First-principles data

When B2 AuMg [Pm-3m] is calculated with PBEsol, the electron-phonon coupling constant λ is 0.369 and the electrons' mean free path at 300 K is 16.54 nm.
In experiments on LaSe (Fm-3m), the electron–phonon coupling constant is 0.42 (by McMillan's formula, quoted in Table S2 with specific-heat data). When B1 lanthanum monoselenide is calculated with r2SCAN, the electron-phonon coupling constant λ is 0.458 and the electrons' mean free path at 300 K is 5.476 nm.
When B2 TaMo is calculated with r2SCAN, the electron-phonon coupling constant λ is 0.273 and the electrons' mean free path at 300 K is 15.48 nm.
When fluorite-type scandium(II) hydride [Fm-3m, cubic] is calculated with r2SCAN, the electron-phonon coupling constant λ is 0.319 and the electrons' mean free path at 300 K is 8.601 nm.